Calculations on cubic AuZn (Pm-3m) (in the MnZn lattice) with BLYP (remark: without LO-TO splitting) yield a highest optical phonon frequency at Γ of 185 cm-1.

Calculations on monoclinic Ga5AlN6 (Cm) (external pressure of 7.5 GPa) with HSE06@PBE yield a calculated energy band gap of 3.63 eV.

Calculations on Pd3Ni5Si8 (Pm) (+3% biaxial strain in the (010) plane) with GGA-PBE yield an electronic DOS in a window of about ±0.4 eV centered on the Fermi energy of 0.321 states/eV per atom, an E(ε) − E(0) of 5.324 meV atom⁻¹ and an average in-plane stress (tensile positive) of 2.358 GPa.

Calculations on fluorite-type Al2Cu (+3% equibiaxial strain in (001)) with PET-OMat-S (machine-learned potential) yield an E(ε) − E(0) of 12.05 meV atom⁻¹ and an average in-plane stress (tensile positive) of 4.076 GPa.

Calculations on trigonal ordered Zr0.5Ti0.5S2 (P-3m1) (-1.2% equibiaxial strain in (0001)) with PBE+D3(BJ) yield a frequency of the lowest Γ-point optical mode (negative values denote imaginary frequencies) of 40.84 cm-1.

Calculations on monoclinic silicon (C2/m) (+1.6% equibiaxial strain in (001)) with r²SCAN yield a calculated energy band gap of 0.30 eV. Experimentally, unstrained Si (diamond, Fd-3m) has a band gap of 1.12 eV (300 K).

Calculations on rock-salt calcium telluride (Fm-3m) (+1% [001] uniaxial strain) with revPBE yield a calculated energy band gap of 1.52 eV. As measured, unstrained CaTe (Fm-3m) has an optical gap of 4.1 eV.

With HSE06@PBE, we obtain for tetragonal Na3ZnCl5 (I4/mcm) a calculated energy band gap of 5.01 eV.